Calculated properties

Compound  Symmetry  Case  lab value  Functional  Remark  Result
InGa2Al2Sb5  R3m  -  -  PBE  -  mean atomic volume 31.5 Å3/atom
LaRbS₂  R-3m  -1% (0001) biaxial strain  -  WC  -  energy difference ΔE with respect to the unstrained lattice 1.926 meV atom⁻¹; mean in-plane normal stress in the tension-positive convention -0.879 GPa
Co<sub>2</sub>RuMnGe<sub>2</sub>  P-3m1, No. 164  -  -  PET-OMat-S (machine-learned potential)  -  wavenumber of the lowest-lying optical phonon at the Brillouin zone centre (negative if imaginary) 152.9 cm^-1
ZnCl2  Pnnm  -  ZnCl2 (P21/c): volume 25.33 Å³/atom (diffraction)  PBEsol  -  mean atomic volume 20.3 Å3/atom
AuSbS<sub>2</sub>  R3m, No. 160  -  -  r2SCAN  doubtful: it includes the strain energy of another functional's geometry  ΔE<sub>f</sub> 0.02 eV per atom
TiHf<sub>2</sub>C<sub>3</sub>  I4/mmm, No. 139  -  -  PET-MAD-S 1.6 (machine-learned potential)  without LO-TO splitting  ω<sub>max</sub>(Γ) 687 cm^-1
Ti<sub>3</sub>Zr<sub>2</sub>Hf<sub>2</sub>N<sub>7</sub>  R3m, No. 160  biaxially strained by +1.5% in the (0001) plane  -  LDA  -  lattice parameter a 3.142 Å; c lattice constant 52.11 Å; crystallographic density D<sub>x</sub> 8.735 g/cm3; average nearest-neighbor distance 2.183 Å; minimum distance from Zr to its nearest neighbors 2.241 Å; longest Zr bond length in the first coordination shell 2.254 Å
AlAgCoTi  P4mm, No. 99  -  -  PBE  without LO-TO splitting  ω<sub>max</sub>(Γ) 301 cm^-1